First-principles data

Crystal; Symmetry; Functional; Volume [Å³/atom]; observed
LaZn3As3; Pnma, orthorhombic; r2SCAN+rVV10; 21; volume = 21.41 Å³/atom (296 K, diffraction)
SrAlSi5O2N7; P1, triclinic; r2SCAN+rVV10; 12; -
PrTiN2; Pmmn, orthorhombic; r²SCAN; 14; -
Al2V4O9; P-3c1; HSE06; 10; -
zinc-blende BePo; -; r2SCAN+rVV10; 25; -
Ti6ON2; P-31m, trigonal; r²SCAN; 12; -
paraelectric LiNbO3; -; r²SCAN; 11; volume = 10.29 Å³/atom (diffraction)
Rb3AuPb4; Pmmn, orthorhombic; r2SCAN+rVV10; 40; -
LiCaNiH6; F-43m, cubic; r²SCAN; 9; -
CaSn4Te5; R-3m, rhombohedral; r2SCAN+rVV10; 32; -
ScCu2Al; Fm-3m; r²SCAN; 15; -
NaYO2; R-3m, rhombohedral; r²SCAN; 14; NaYO2 (C2/c): volume = 13.62 Å³/atom (diffraction)
Ti2MnCo5B2; P4/mbm, tetragonal; r²SCAN; 10; -
BaTi2O5; Pnma; r²SCAN; 14; BaTi2O5 (C2): volume = 12.70 Å³/atom (293 K, diffraction)
Ca2NdFeO6; Pc, monoclinic; r²SCAN; 12; -
LaRhTe; F-43m, cubic; r²SCAN; 26; -
SbTeSe3; P21/m, monoclinic; vdW-DF-cx; 29; -
Cu2CoO4; C2/m, monoclinic; r²SCAN; 10; -
wolframite NiWO4; -; r2SCAN+U+rVV10; 11; volume = 10.65 Å³/atom (diffraction)
TiV2; I4/mmm; r²SCAN; 15; -
Ti4GaN2; Cmcm, orthorhombic; r²SCAN; 12; -
BiTa2O6F; Imma; r²SCAN; 14; -
V2FeSi; Ama2, orthorhombic; r²SCAN; 12; -
CaCd2Sb2; P-3m1; r2SCAN+rVV10; 28; volume = 28.44 Å³/atom (diffraction)